[PBE+U] EuPdZn2In2 [Cmcm]: average volume per atom = 22.4 Å³/atom
[DFT-PBEsol] monoclinic titanium platinum iridium silicide TiPtIr2Si4 [Pm, monoclinic], under uniaxial strain of +3% in the [001] direction: average volume per atom = 14.9 Å³/atom
[DFT-PBE] monoclinic Nb4AsP3 [C2, monoclinic], under uniaxial strain of -1.2% in the [010] direction: average volume per atom = 16.3 Å³/atom
[DFT-PBE] PdCoGeSi [Pmn21]: average volume per atom = 14.1 Å³/atom
[MACE-MPA-0 (machine-learned potential)] orthorhombic vanadium tin sulfide VSnS4 [Cmmm, orthorhombic], at p = 3 GPa: average volume per atom = 20.0 Å³/atom
[DFT (LDA)] monoclinic SnGeTe2 [Cm, monoclinic]: average volume per atom = 28.3 Å³/atom
[DFT-PBEsol] rhombohedral Zn2STe [R3m, rhombohedral]: average volume per atom = 23.5 Å³/atom
[PET-OMat-S (machine-learned potential)] monoclinic indium gallium aluminum nitride InGa2Al3N6 [Cm, monoclinic]: average volume per atom = 11.8 Å³/atom
[DFT-PBE] tetragonal Li-In compound Li3In [I4/mmm, tetragonal]: average volume per atom = 18.5 Å³/atom
[r²SCAN+rVV10] Sc2InAlN4 [Cmmm]: average volume per atom = 10.9 Å³/atom
[DFT-PBEsol] In [I4/mmm]: average volume per atom = 25.9 Å³/atom; vs observed: volume 26.02 Å³/atom (diffraction)
[DFT (LDA)] monoclinic WNbCN [Pm, monoclinic]: average volume per atom = 11.2 Å³/atom